[GFN1-xTB (tight binding)] wurtzite boron phosphide: volume per atom = 12.0 Å3/atom [experiment: BP (F-43m): volume 11.77 Å³/atom (diffraction)]
[PET-MAD-S 1.6 (machine-learned potential)] Y-Cu-Pd-Ga compound Y₃Cu₃PdGa₄ in Imm2: volume per atom = 18.0 Å3/atom
[HISS] TiMnTe₈ (titanium manganese telluride) in P422 (remark: doubtful: it relaxed to a cell whose proportions differ from the given one's by over 8%): volume per atom = 30.4 Å3/atom
[HSE06] Cs₂OsO₂Cl₄ in I4/mmm: volume per atom = 30.6 Å3/atom
[r2SCAN] MgZn₂SSe₂ in Imm2: volume per atom = 22.7 Å3/atom
[HSE06] Cu₂SiS₃ in Imm2: volume per atom = 17.8 Å3/atom
[PBEsol] NbSi in P213: volume per atom = 15.7 Å3/atom
[PBEsol] Pb₅S₃SeTe in Imm2: volume per atom = 27.8 Å3/atom
[PET-MAD-S 1.6 (machine-learned potential)] Y-Sc-Au-Ag compound YScAuAg in F-43m: volume per atom = 21.7 Å3/atom
[PBEsol] Ti2TaSi5Ge in P1: volume per atom = 14.2 Å3/atom
[PET-OMAD-S (machine-learned potential)] Ca-Pb compound CaPb in P4/mmm: volume per atom = 28.7 Å3/atom
[mBEEF] Nb-Zn compound NbZn in P4/nmm: volume per atom = 16.6 Å3/atom
[rev-vdW-DF2] Ba-In-Bi compound BaIn₃Bi₂ in C2/m: volume per atom = 33.5 Å3/atom
[MEAM (force field)] Zr-Ag compound ZrAg₂ in I4/mmm (remark: doubtful: it relaxed to a cell whose proportions differ from the given one's by over 8%): volume per atom = 18.9 Å3/atom
[PET-MAD-S 1.6 (machine-learned potential)] FrNa2Bi in Pmmn: volume per atom = 41.4 Å3/atom
[PET-OMat-S (machine-learned potential)] RbKPtTe₂ (rubidium potassium platinum telluride) in Imm2: volume per atom = 35.1 Å3/atom